Simulation summary

formula	space group	expt.	method	result
YGa	Cmcm	volume = 23.79 Å³/atom (diffraction)	SCAN	mean atomic volume 23.7 Å³/atom
Ta4AlC3	P63/mmc	-	r2SCAN+rVV10, corrected for spin-orbit coupling	formation energy -0.60 eV/atom
Cs2CdGe3Se8	P2_12_12_1	band gap = 2.49 eV (orthorhombic)	vdW-DF3-opt2	computed lowest direct bandgap 1.23 eV
chalcopyrite CuAlS2	I-42d	bulk modulus = 94 GPa (chalcopyrite)	rev-vdW-DF2	B_0 84 GPa